First-principles data

- wurtzite SiC, initial structure: wurtzite: PBEsol E_form -0.27 eV atom⁻¹ [measured: SiC (cubic, F-43m): formation enthalpy = -66.9 kJ/mol (298 K)]
- B3As3N8 [No. 6]: PET-OMat-S (machine-learned potential) E_form 0.14 eV atom⁻¹
- Cu-Al compound CuAl3 [No. 123]: PBE E_form -0.09 eV atom⁻¹
- cadmium zinc oxide (CdZn5O6) [No. 8]: MACE-MPA-0 (machine-learned potential) E_form -1.48 eV atom⁻¹
- ordered Sn0.5Ge2.5N4 [No. 166]: PBEsol (remark: doubtful: it includes the strain energy of another functional's geometry) E_form -0.13 eV atom⁻¹
- ordered Hf0.25Zr0.5Ti0.25N [No. 5]: SevenNet-l3i5 (machine-learned potential) E_form -1.65 eV atom⁻¹
- Ca3Ag3PAs2 [No. 174]: AM05 (remark: doubtful: it includes the strain energy of another functional's geometry) E_form -0.78 eV atom⁻¹
- Na2ZnGeO4 [C2221]: r2SCAN (remark: doubtful: it includes the strain energy of another functional's geometry) E_form -1.90 eV atom⁻¹
- magnesium zinc oxide (MgZn5O6) [No. 115]: PBE E_form -1.63 eV atom⁻¹
- lithium silver telluride (LiAgTe) [No. 216]: PBEsol E_form -0.53 eV atom⁻¹
- Li-Cd-Al compound LiCd2Al2 [No. 129]: PBEsol E_form 0.09 eV atom⁻¹
- PbTiO2Te [No. 123]: SCAN (remark: doubtful: it includes the strain energy of another functional's geometry) E_form -1.43 eV atom⁻¹
- ordered PtGe0.5Si0.5 [No. 11]: r2SCAN (remark: doubtful: it includes the strain energy of another functional's geometry) E_form -0.59 eV atom⁻¹
- LaAgOSe [No. 109]: SevenNet-0 (machine-learned potential) E_form -1.67 eV atom⁻¹
- L12 LaSn3: r2SCAN E_form -0.56 eV atom⁻¹ [measured: formation enthalpy = -243 kJ/mol (give or take 0.021, by direct calorimetry)]
- ordered W0.375Mo0.625N [No. 25], 56% unlike-species pairs, Pmm2 ordering: r2SCAN E_form -0.41 eV atom⁻¹